Simulation summary

SrCuScTe3 (Cmcm)
functional: HSE06
calculated smallest valence-to-conduction band separation at the same k-point: 1.24 eV

LaTa3O9 (Pnma)
functional: HSE06
calculated smallest valence-to-conduction band separation at the same k-point: 4.34 eV
calculated SOC-corrected band gap: 4.31 eV
expt.: LaTa3O9 (perovskite): band gap 3.87 eV

Ba3NF3 (P21/m)
functional: HSE06
calculated smallest valence-to-conduction band separation at the same k-point: 2.63 eV
calculated SOC-corrected band gap: 2.27 eV

Cs2AsP2 (Fmmm)
functional: HSE06
calculated smallest valence-to-conduction band separation at the same k-point: 1.28 eV

CsGaTe2 (I-42d), no spin
functional: r²SCAN
calculated smallest valence-to-conduction band separation at the same k-point: 1.67 eV

Ge2SeS (Pmc21)
functional: HSE06+D3
calculated smallest valence-to-conduction band separation at the same k-point: 1.68 eV
calculated SOC-corrected band gap: 1.59 eV
density: 4.76 g/cm^3
formation energy ΔEcp relative to the most competing phases: 8 meV per atom
expt.: Ge2SeS (alloy, Pnma): smallest direct gap 1.38 eV (polarised absorption and photoreflectance), band gap 1.38 eV (polarised absorption and photoreflectance)

K2Hf2O5 (Pnna)
functional: HSE06
calculated smallest valence-to-conduction band separation at the same k-point: 6.15 eV
calculated SOC-corrected band gap: 6.11 eV

Ba2Lu(BO3)2Cl (P21/m)
functional: HSE06
calculated smallest valence-to-conduction band separation at the same k-point: 6.00 eV

BaC4O4 (I4/mcm)
functional: HSE06
calculated smallest valence-to-conduction band separation at the same k-point: 4.26 eV
calculated SOC-corrected band gap: 4.15 eV

Er2TeO6 (P42/mnm)
functional: HSE06
remark: 4f levels left out
calculated smallest valence-to-conduction band separation at the same k-point: 4.80 eV

Tb3Si2S8I (C2/c)
functional: HSE06
remark: 4f levels left out
calculated smallest valence-to-conduction band separation at the same k-point: 3.38 eV
calculated SOC-corrected band gap: 3.28 eV

CuTi4V7O28 (P1)
functional: HSE06
calculated smallest valence-to-conduction band separation at the same k-point: 1.95 eV

BaSrFe4O8 (P-31m)
functional: r²SCAN+U
calculated smallest valence-to-conduction band separation at the same k-point: 3.66 eV
calculated SOC-corrected band gap: 3.64 eV

cubic zirconia
functional: HSE06
calculated smallest valence-to-conduction band separation at the same k-point: 5.38 eV
expt.: ZrO2 (monoclinic, P21/c): smallest direct gap 5.3 eV (electron energy loss spectroscopy)

Ag3PSe4 (Pmn21)
functional: HSE06
calculated smallest valence-to-conduction band separation at the same k-point: 1.54 eV
calculated SOC-corrected band gap: 1.40 eV

RbLiPbF6 (P-31c)
functional: HSE06
calculated smallest valence-to-conduction band separation at the same k-point: 5.72 eV
calculated SOC-corrected band gap: 5.72 eV